Simulation summary

Calculations on CrNiRh (Imm2, orthorhombic) with r2SCAN + SOC yield an orbital magnetic moment of chromium with spins along c of 0.013 Bohr magnetons, an orbital magnetic moment of rhodium with spins along c of 0.010 Bohr magnetons, an orbital moment μL of Cr for spins parallel to [1 0.78 0] of 0.008 Bohr magnetons, an orbital moment μL of Ni for spins parallel to [1 0.78 0] of 0.012 Bohr magnetons and an orbital moment μL of Rh for spins parallel to [1 0.78 0] of 0.007 Bohr magnetons.
With r2SCAN with HSE06 band edges, we obtain for chlorine on the oxygen site (Cl_O) in pyrite-type stannic oxide (Pa-3, cubic) (in the growth that favours it most) (remark: further charges may be stable) a defect formation energy of the +1 charge state for EF at the valence band edge of -0.22 eV.
Calculations on Au4Zn4Sn (I4/m) with DFT (r2SCAN) yield an electric field gradient Vzz at Sn of -0.35 ×10²¹ V/m².
With r2SCAN + SOC, we obtain for CoNi4Pd3 (I4/mmm) a magnetocrystalline anisotropy energy per unit volume of -0.23 MJ/m³ and a magnetocrystalline anisotropy energy of -0.029 meV per magnetic atom.
With r2SCAN+rVV10, we obtain for Y4RhSe2 (Cmcm) an electric field gradient Vzz at Rh of -13.1 ×10²¹ V/m², a η of the EFG at Rh of 0.66, an electric field gradient Vzz at Se of -1.51 ×10²¹ V/m² and a η of the EFG at Se of 0.90.
Calculations on LaAu4Zn9 (I4/mcm, tetragonal) with DFT (r2SCAN) yield an electric field gradient Vzz at Au of -8.00 ×10²¹ V/m², a η of the EFG at Au of 0.98, an absolute value of the nuclear quadrupole coupling constant of gold of 106 MHz and a highest Au NQR frequency of 60.9 MHz.
When BaCu2GeS4 (P3121) is measured, the band gap is 2.49 eV (UV-vis diffuse reflectance). With G0W0 from PBE, we obtain for BaCu2GeS4 (P3121, trigonal) (on the r2SCAN structure) a computed bandgap energy of 2.3 eV.
With GW (G0W0 from r2SCAN), we obtain for AgCd2InSe4 (I-42m, tetragonal) a computed Eg (direct) of 1.42 eV, a computed band-gap energy (incl. SOC) of 1.36 eV and a computed minimum vertical band gap in the presence of SOC of 1.36 eV.
With DFT (r2SCAN), we obtain for VRuIr2 (Ama2, orthorhombic) a η of the EFG at Ru of 0.45.
With r2SCAN+rVV10, we obtain for Ba4AgTlI2 (P2/m, monoclinic) an electric field gradient Vzz at Ag of -4.83 ×10²¹ V/m², a η of the EFG at Ag of 0.00, an electric field gradient Vzz at Tl of -34.1 ×10²¹ V/m² and a η of the EFG at Tl of 0.96.
Calculations on antimony on the germanium site (Sb_Ge) in titanite-type CaGe2O5 (C2/c, monoclinic) (site 4a at 0 0 0, in the growth that favours it most) with r2SCAN with HSE06 band edges yield a midgap formation energy of -0.33 eV.
Calculations on the 197Au Mössbauer spectrum of Au(NO2)(NO3)4 (P21/c) with r2SCAN+rVV10 yield a QS(Au) of 0.81 mm/s, an electric field gradient Vzz at Au of 6.96 ×10²¹ V/m² and a η of the EFG at Au of 0.77.
With DFT (r2SCAN), we obtain for La3Ni (P21/m, monoclinic) an electric field gradient Vzz at Ni of 5.85 ×10²¹ V/m², a η of the EFG at Ni of 0.63, an absolute value of the nuclear quadrupole coupling constant of nickel of 22.9 MHz and a highest Ni NQR frequency of 12.2 MHz.
With DFT (r2SCAN), we obtain for PdPt4Au2 (Cmmm, orthorhombic) an electric field gradient Vzz at Au of 2.60 ×10²¹ V/m² and a η of the EFG at Au of 0.42.
Calculations on Fe6Rh5Pt (P2/m, monoclinic) with r2SCAN + SOC yield a Pt orbital moment for magnetization along the b axis of 0.116 Bohr magnetons and an orbital moment μL of Pt for spins parallel to [−0.71 0 1] of 0.117 Bohr magnetons.
Calculations on KLiCuF6 (C2/m) with DFT (r2SCAN) yield a η of the EFG at Cu of 0.05.